DFT results

B1 lanthanum nitride / BEEF-vdW / V/N 18.9 A^3/atom; vs measured: volume = 18.50 Å³/atom (diffraction)
Pb(OH)3 (space group R3) / r2SCAN+rVV10 / V/N 10.6 A^3/atom